DFT results

Ni3Fe (Pmmn, #59) (-3% biaxial strain in the (001) plane) was studied in LDA, where its DOS within ~0.2 eV of E_F equals 0.769 states/eV per atom, its spin polarization around the Fermi energy equals -57.11 % and its max. atomic spin moment m_s equals 2.806 Bohr magnetons. In experiments on unstrained Ni3Fe (Cu3Au type, Pm-3m), the ordered moment is 2.97 μB (for Fe, ordered, neutron diffraction). Pt6GeSi2 (Fmmm, #69) (+0.8% biaxial strain in the (001) plane) was studied in rSCAN, where its DOS within ~0.2 eV of E_F equals 0.247 states/eV per atom. CoPt6In (P4/mmm) was studied in PBEsol (remark: not the ground state), where its DOS within ~0.2 eV of E_F equals 1.159 states/eV per atom, its spin polarization around the Fermi energy equals -24.72 %, its max. atomic spin moment m_s equals 2.069 Bohr magnetons, its MAE (positive for easy axis) equals 0.031 meV atom⁻¹, its uniaxial magnetocrystalline anisotropy constant K_u (positive for easy axis) equals 0.327 MJ/m³ and its orbital magnetic moment of the most magnetic element equals 0.021 Bohr magnetons. Zn3GeO (Pm-3m, #221) was studied in HSE06, where its DOS within ~0.2 eV of E_F equals 0.220 states/eV per atom, its second-order elastic constant C11 equals 117.3 GPa, its second-order elastic constant C12 equals 83.80 GPa and its second-order elastic constant C44 equals -3.49 GPa. tetrataenite (FeNi) was studied in r²SCAN-L, where its DOS within ~0.2 eV of E_F equals 0.597 states/eV per atom, its mean Fermi velocity ⟨v_F⟩ equals 5.020 10⁵ m/s, its spin polarization around the Fermi energy equals -52.13 % and its max. atomic spin moment m_s equals 2.720 Bohr magnetons. Experimentally, FeNi (alloy, Fm-3m) has an ordered moment of 2.6 μB (for Fe, neutron diffuse scattering). WFe2AuN (P4/mmm, #123) (on the lattice of CrFe2AuN) was studied in LDA, where its DOS within ~0.2 eV of E_F equals 0.982 states/eV per atom, its spin polarization around the Fermi energy equals -1.71 % and its max. atomic spin moment m_s equals 1.122 Bohr magnetons. fcc Ag was studied in MS-B86bl, where its DOS within ~0.2 eV of E_F equals 0.263 states/eV per atom and its mean Fermi velocity ⟨v_F⟩ equals 14.31 10⁵ m/s. Within r2SCAN, Ni2Ge (P-62m, #189) is found to have a DOS within ~0.2 eV of E_F of 0.312 states/eV per atom and an energy relative to the Pnma phase of 3.10 meV atom⁻¹. ZnSe (Fm-3m) (at 4 GPa) was studied in PBEsol, where its DOS within ~0.2 eV of E_F equals 0.333 states/eV per atom and its mean Fermi velocity ⟨v_F⟩ equals 5.110 10⁵ m/s. Within LDA, Y2MnNi4As3 (P-4m2) (on the lattice of Y2MnNi4P3) is found to have a DOS within ~0.2 eV of E_F of 0.609 states/eV per atom, a spin polarization around the Fermi energy of 8.32 % and a max. atomic spin moment m_s of 2.570 Bohr magnetons. Within r2SCAN, AlB2-type PuB2 (P6/mmm) (remark: not the ground state) is found to have a DOS within ~0.2 eV of E_F of 0.996 states/eV per atom, a mean Fermi velocity ⟨v_F⟩ of 2.428 10⁵ m/s, a spin polarization around the Fermi energy of 54.25 % and a max. atomic spin moment m_s of 4.153 Bohr magnetons. Ca2RhZnO6 (C2/m, #12) (at 5 GPa) was studied in PBEsol, where its DOS within ~0.2 eV of E_F equals 0.449 states/eV per atom, its spin polarization around the Fermi energy equals -10.92 % and its max. atomic spin moment m_s equals 1.162 Bohr magnetons. Within PBEsol, Ni5CuAl4 (P4/mmm, #123) (remark: doubtful) is found to have a DOS within ~0.2 eV of E_F of 0.493 states/eV per atom. Within WC, NbAu6Ag (C2/m, #12) (-3.6% uniaxial strain along [001]) is found to have a DOS within ~0.2 eV of E_F of 0.465 states/eV per atom. C11b NbSi2 (+6.75% shear strain between [100] and [001]) was studied in r²SCAN+SOC, where its DOS within ~0.2 eV of E_F equals 0.298 states/eV per atom and its mean Fermi velocity ⟨v_F⟩ equals 7.101 10⁵ m/s. Within revTPSS, OsRuRh8 (P2/m, #10) is found to have a DOS within ~0.2 eV of E_F of 1.169 states/eV per atom. ZrFePd2 (I4/mmm) was studied in HSE06, where its DOS within ~0.2 eV of E_F equals 0.433 states/eV per atom, its spin polarization around the Fermi energy equals -22.75 %, its VRH shear modulus G equals 58.20 GPa, its Hill-averaged Young's modulus equals 154.6 GPa, its second-order elastic constant C11 equals 184.6 GPa and its second-order elastic constant C12 equals 121.0 GPa. Within TASK, Hf6PtAl2 (P-62m, #189) is found to have a DOS within ~0.2 eV of E_F of 0.617 states/eV per atom. NbS2 (R3m, #160) was studied in r²SCAN+D3(BJ), where its DOS within ~0.2 eV of E_F equals 0.689 states/eV per atom. Within r2SCAN, CrMo2Si2C5 (P3m1, #156) is found to have a DOS within ~0.2 eV of E_F of 0.320 states/eV per atom. PdAuCu3 (C2/c) was studied in AM05, where its DOS within ~0.2 eV of E_F equals 0.311 states/eV per atom. CrMnAs (P4/nmm) was studied in PBEsol (remark: doubtful), where its DOS within ~0.2 eV of E_F equals 1.088 states/eV per atom, its spin polarization around the Fermi energy equals -0.39 %, its max. atomic spin moment m_s equals 2.522 Bohr magnetons, its MAE (positive for easy axis) equals -0.054 meV atom⁻¹, its uniaxial magnetocrystalline anisotropy constant K_u (positive for easy axis) equals -0.668 MJ/m³ and its orbital magnetic moment of the most magnetic element equals 0.018 Bohr magnetons. In the lab, CrMnAs (Cu2Sb type, P4/nmm) shows an ordered moment of 3.14 μB (for Mn, M(II) site, mainly Mn). Within r2SCAN, NiAgF4 (C2/m, #12) (on the lattice of PdAgF4) (remark: doubtful: the cells may be in different spin or electronic states, so their differences needn't come from the stated change) is found to have a DOS within ~0.2 eV of E_F of 0.511 states/eV per atom. HfZr2Se3Te2S (Cm, #8) was studied in LDA, where its DOS within ~0.2 eV of E_F equals 0.163 states/eV per atom.